Computed values

According to PBE, MgCdO2 [P4/mmm] has a formation energy of -1.73 eV per atom. According to PBE, Cd2SeTe [R3m] (biaxial ε∥ = +2%, (0001) plane) has a strain normal to the (0001) plane of -1.539 %. At the WC level, CoRh [R-3m] shows a net magnetic moment of 1.12 μB per atom. At the PBEsol level, Sb2O5 [P21/c] (biaxial ε∥ = -0.8%, (100) plane) shows an energy relative to the unstrained cell of 1.340 meV/atom and a mean in-plane stress, positive in tension of -2.358 GPa. According to rSCAN, θ-TaN [P-6m2] has a volume of 10.8 Å³ per atom. Experiment gives it a volume of 10.78 Å³/atom (diffraction). At the HSE06 level, Mg2SnSiAs4 [I-4] (-3% biaxial strain in the (110) plane) (remark: doubtful: it includes the strain energy of another functional's geometry) shows an energy relative to the unstrained cell of 14.78 meV/atom. At the HSE06@PBE level, GaIn3Se4 [P3m1] shows a calculated band gap of 0.95 eV. According to SCAN, AlIn3N2P2 [Cmm2] (remark: doubtful) has a density of states within about 0.2 eV of the Fermi level of 0.040 states/eV per atom. At the HSE06 level, diamond cubic Si shows a calculated smallest direct gap of 3.358 eV. In experiments on it, the smallest direct gap is 3.4 eV (300 K). At the PBE level, WSnO5 [I4mm] shows a volume of 19.1 Å³ per atom. According to LDA, CuMgP [Pnma] has a volume of 14.2 Å³ per atom. According to PET-OMat-S (machine-learned potential), NbTaP2 [Imm2] (biaxial ε∥ = -1%, (010) plane) has a lowest optical phonon at the zone centre (negative if imaginary) of 158.6 cm⁻¹. According to PBE, Au3CuSn4 [P-3m1] (biaxial ε∥ = -1%, (0001) plane) has a lattice constant a of 4.315 Å, a lattice constant c of 11.07 Å, a density of 10.50 g/cm³, a mean distance to the nearest neighbour of 2.762 Å, a shortest distance from Sn to its first shell of neighbours of 2.773 Å and a longest distance from Sn to its first shell of neighbours of 2.888 Å. According to PBEsol, Cu2InAlO4 [P2/m] has a lattice constant a of 5.409 Å, a lattice constant b of 3.060 Å, a lattice constant c of 5.970 Å, a density of 5.881 g/cm³, a mean distance to the nearest neighbour of 1.884 Å and a β of the conventional cell of 108.0 °. At the LDA level, GaNaBr4 [Cmcm] shows a mean electron effective mass of 0.53 electron masses. At the PBEsol level, Sn3CuHf5 [P63/mcm] (uniaxial strain ε = +2.4% along [0001]) shows a volume of 20.2 Å³ per atom. At the PBE+D3 level, SnS2 [Fd-3m] shows a formation energy of -0.42 eV per atom. Measurements on SnS2 (P-3m1) find a formation enthalpy of -154 kJ/mol (298 K). At the optB88-vdW level, hexagonal YAlO3 [P63/mmc] shows an energy relative to the Pm-3m structure of -25.73 meV/atom. According to PBE, AgNaK4Cl6 [Cmmm] (+1.12% shear, axes [010] and [001]) has an energy relative to the unstrained cell of 0.079 meV/atom and a shear stress of 0.079 GPa. At the LDA level, Mg2SSe [P-4m2] shows a calculated band gap of 2.74 eV. At the SevenNet-l3i5+D3(BJ) (machine-learned potential) level, Na3LiCl3I [R3m] (+1% biaxial strain in the (0001) plane) shows a volume of 23.1 Å³ per atom. According to LDA, NbTiO4 [R-3m] has a density of states within about 0.2 eV of the Fermi level of 0.706 states/eV per atom, a spin polarisation near the Fermi level of 66.70 % and a largest spin moment on one atom of 0.459 μB. According to PBE, ZrZnN2 [Ima2] has a hole mass (harmonic mean over directions) of 0.779 m_e. According to r2SCAN, Al3Y2Sc3N8 [Cm] has a mean distance from the Y site to its 6 nearest neighbours of 2.347 Å.